rev-vdW-DF2 run on iron niobium sulfide FeNbS4 in P-6m2, no. 187, (0001) in-plane biaxial strain of +1.5% finished: cell volume per atom = 18.0 Å³/atom
PBEsol run on lead zinc selenide PbZn4Se5 in I4/mmm, no. 139, at p = 2 GPa finished: cell volume per atom = 20.1 Å³/atom
PET-OMAD-S (machine-learned potential) run on tetragonal LiH2N finished: cell volume per atom = 7.7 Å³/atom [measured: volume 8.15 Å³/atom (diffraction)]
PBEsol run on AuLi2AsTe4 in P-42m, no. 111 finished: cell volume per atom = 29.7 Å³/atom
r2SCAN run on intermetallic PdPt2 in P-3m1, no. 164 finished: cell volume per atom = 15.2 Å³/atom
AM05 run on ordered LiZnP0.5As0.5 in R3m, no. 160 finished: cell volume per atom = 16.3 Å³/atom
PBEsol run on CdAl2Se2Te2 in C2, no. 5, (001) in-plane biaxial strain of -3% finished: cell volume per atom = 27.5 Å³/atom
BLYP run on HfMoCN in R3m, no. 160 finished: cell volume per atom = 11.6 Å³/atom
r²SCAN+D4+SOC run on Zn2AsBr in R3m, no. 160 finished: cell volume per atom = 25.0 Å³/atom
BLYP run on tungsten niobium silicide WNbSi4 in C2/m, no. 12 finished: cell volume per atom = 15.0 Å³/atom
r2SCAN run on ordered Ga0.5Al0.5P in Cm, no. 8, Cm ordering, 56% unlike pairs finished: cell volume per atom = 20.4 Å³/atom
PBE run on SnZr5N8 in F-43m finished: cell volume per atom = 13.7 Å³/atom
r2SCAN run on lithium lead arsenide LiPbAs in P42/mmc, no. 131 finished: cell volume per atom = 28.1 Å³/atom
RPBE run on lanthanum yttrium scandium oxide LaYSc2O6 in P4/mmm, no. 123 finished: cell volume per atom = 13.6 Å³/atom
SevenNet-l3i5 (machine-learned potential) run on lanthanum manganese ruthenium silicide LaMnRuSi2 in I-4m2, no. 119, uniaxial strain ε = -1.5% along [100] finished: cell volume per atom = 17.6 Å³/atom
PBE+U run on potassium manganese zirconium fluoride KMnZr2F11 in P-1, no. 2 finished: cell volume per atom = 16.0 Å³/atom